Computed values

Calculations on CsRbBr2Cl4 (R-3m) (2 + 2 superlattice) with SevenNet-l3i5 (machine-learned potential) yield an average volume per atom of 35.2 A^3/atom. With r2SCAN, we obtain for simple hexagonal Sn an a of 3.225 Å, a c-axis length of 3.047 Å, a crystallographic density D_x of 7.181 g/cm³, a mean NN distance of 3.047 Å and an average nearest-neighbor distance around Sn (CN = 8) of 3.181 Å. In the lab, Sn (phase not stated) shows a density of 7.3 g/cm³ (293 K, higher of two allotrope values). With LAK, we obtain for ZnSiO3 (R3c, No. 161) an average volume per atom of 8.5 A^3/atom. In the lab, ZnSiO3 (C2/c) shows a volume of 11.05 Å³/atom (diffraction). Calculations on 4H-SnSe2 with PBEsol+D3 (remark: doubtful: it relaxed to a cell whose proportions differ from the given one's by over 8%) yield an average volume per atom of 24.6 A^3/atom. As measured, SnSe2 (P-3m1) has a volume of 25.64 Å³/atom (diffraction). With PBEsol, we obtain for W4Ni (I4/m, No. 87) an average volume per atom of 14.8 A^3/atom. With HSE06, we obtain for Zn2In2As2SeS (Pm) (1 + 1 superlattice) a heat of formation of -0.56 eV/atom. With r2SCAN, we obtain for NiAs-type IrSn (P63/mmc, No. 194) an a of 3.993 Å, a c-axis length of 5.642 Å, a crystallographic density D_x of 13.25 g/cm³, a mean NN distance of 2.703 Å and an average nearest-neighbor distance around Sn (CN = 6) of 2.703 Å. Experimentally, it has a = 3.988, c = 5.567 Å (NiAs type). Calculations on MnOF2 (P4/mmm, No. 123) with PBEsol yield an electronic DOS in a window of about ±0.4 eV centered on the Fermi energy of 0.377 states/eV per atom, a degree of spin polarisation around E_F of 69.97 % and a largest atomic spin magnetic moment of 2.842 μB.